First-principles data

Nb2VCN2 (I4/mmm), (001) surface, 20.0 Å film
functional: PBE+rVV10L
remark: doubtful
surface energy: 0.78 J m⁻²

Pd (palladium), (001) surface, thickness t = 7.8 Å
functional: PBEsol
surface energy: 1.90 J m⁻²
experiment: Pd (fcc, Fm-3m): mean surface energy = 2.1 J/m²

LiGaSe2 (LGSe) (No. 115)
functional: PBEsol
mean atomic volume: 23.0 Å^3/atom
experiment: LiGaSe2 (Pna21): volume = 22.98 Å³/atom (diffraction)

beta-Si3N4 (P63/m), neutral Si vacancy, 28-atom cell, N-rich
functional: PBE
ΔE_f: 8.73 eV

VMo3Te8 (Pm), Br substituting for Te (site 4 of 8), 1 in 16
functional: LDA
DOS within ~0.4 eV of E_F: 0.401 states/eV per atom

AlTiNi2 (No. 225), neutral V_Ti, supercell size: 32 atoms
functional: PW91
DOS within ~0.4 eV of E_F: 0.766 states/eV per atom

AlInAs2 (No. 1), neutral V_In (site 2 of 3), supercell size: 24 atoms
functional: r²SCAN
remark: doubtful
net spin magnetic moment per cell: 0.497 Bohr magnetons
maximum spin magnetic moment on a single atom: 0.130 Bohr magnetons

β-gallium(II) selenide (No. 194)
functional: LDA
remark: doubtful: it includes the strain energy of another functional's geometry
formation energy: -0.53 eV/atom
experiment: GaSe (P-6m2): formation enthalpy = -0.824 eV/atom (298 K)

MoWGe2Si2(100) slab (No. 12), thickness t = 12.0 Å
functional: WC
workfunction: 4.48 eV

antiperovskite Na3OCl, neutral Li_i, vs. pure elements, 35 atoms/cell
functional: BLYP
remark: doubtful: it includes the strain energy of another functional's geometry
ΔE_f: 2.10 eV

Ga2MnTi(110) slab (No. 47), thickness t = 6.6 Å
functional: LDA
net magnetic moment μ: 0.57 Bohr magnetons per atom

GeSi11 (No. 8), neutral Si_i, 36-atom supercell, Si-rich conditions
functional: PBEsol
remark: doubtful
ΔE_f: 2.77 eV

modderite (cobalt arsenide), (010) surface, thickness t = 7.0 Å
functional: LDA
remark: doubtful
workfunction: 5.21 eV

Ba2SrPbTi4O12 (Cm)
functional: HSE06
theoretical bandgap: 3.69 eV

Ta3NbCr2N6 (P3)
functional: PBEsol
mean atomic volume: 10.5 Å^3/atom

SnGeO4 (No. 65), neutral V_O (next to 1 Ge and 2 Sn), vs. pure elements, 24 atoms/cell
functional: PBE
ΔE_f: 3.60 eV

Sb2SeTe2(010) slab (No. 8), thickness t = 4.2 Å
functional: MACE-MPA-0+D3(BJ) (machine-learned potential)
surface energy: 0.40 J m⁻²

SnGe5(100) slab (No. 12), H-terminated 12.5 Å slab
functional: HSEsol
remark: doubtful: the step to a band edge, which was taken from another method's bands, may not hold here
electron affinity χ: 3.92 eV

monoclinic HfO2 (P21/c), (001) surface, 10.3 Å film
functional: PBEsol
surface energy: 1.70 J m⁻²

VAlC2 (No. 186), neutral Vac_Al, vs. pure elements, 32 atoms/cell
functional: MACE-MPA-0 (machine-learned potential)
ΔE_f: 4.64 eV

ReWS3Te (No. 11)
functional: LDA
theoretical bandgap: 0.00 eV

2H-tin(IV) sulfide (No. 164)
functional: revTPSS
remark: doubtful: it includes the strain energy of another functional's geometry
formation energy: -0.48 eV/atom
experiment: formation enthalpy = -154 kJ/mol (298 K)

ZrN (zirconium mononitride) (No. 194), neutral O_i, 36-atom supercell, Zr-rich conditions
functional: PBE
ΔE_f: -0.61 eV

NbSb2 (niobium diantimonide) (No. 12), (010) surface, thickness t = 3.6 Å
functional: WC
DOS within ~0.2 eV of E_F: 0.699 states/eV per atom